First-principles data

r²SCAN gives rhombohedral Ag₆SbF₁₂ (space group R3̄) a formation energy per atom of -1.61 eV atom⁻¹.
r²SCAN predicts that orthorhombic ErPdGa (space group Pnma) has a formation energy per atom of -0.96 eV atom⁻¹.
r²SCAN gives hexagonal Y₄InN₃ (space group P6₃/mmc) a formation energy per atom of -1.60 eV atom⁻¹.
r²SCAN gives monoclinic Gd₄Ga₂O₉ (space group P2₁/c) a formation energy per atom of -3.19 eV atom⁻¹.
r²SCAN predicts that monoclinic CaY₂Se₂S₂ (space group P2/m) has a formation energy per atom of -2.31 eV atom⁻¹.
r²SCAN gives CeRu4P12 (space group Im-3) a formation energy per atom of -0.77 eV atom⁻¹.
r²SCAN predicts that rhombohedral Y₂CTe (space group R3̄m) has a formation energy per atom of -1.09 eV atom⁻¹.
r²SCAN predicts that beta-Mg₂P₂O₇ (space group C2/m) has a formation energy per atom of -2.77 eV atom⁻¹.
r2SCAN+rVV10 predicts that monoclinic As₂TeS₂ (space group C2) has a formation energy per atom of -0.09 eV atom⁻¹.
r2SCAN+rVV10 gives tetragonal LaAuSb₂ (space group P4/nmm) (no spin) a formation energy per atom of -0.87 eV atom⁻¹.
r²SCAN predicts that LiCu2PS4 (space group I-42m) has a formation energy per atom of -0.61 eV atom⁻¹.
Measurements on HfMo2 (Fd-3m) find a formation enthalpy of -19.2 kJ/mol, or -0.06633 eV/atom (powder, high-temperature direct synthesis calorimetry). r²SCAN gives hexagonal HfMo₂ (space group P6₃/mmc) a formation energy per atom of -0.16 eV atom⁻¹.
r²SCAN gives tetragonal Fe₄Ni (space group I4/m) a formation energy per atom of -0.05 eV atom⁻¹.
r²SCAN predicts that tetragonal NaCo₄B₄ (space group P4₂/n) has a formation energy per atom of -0.18 eV atom⁻¹.
r2SCAN+U predicts that NaHf2VF11 (space group C2/m) has a formation energy per atom of -3.76 eV atom⁻¹.
r²SCAN predicts that tetragonal NdCdIn₂ (space group P4/mmm) has a formation energy per atom of -0.54 eV atom⁻¹.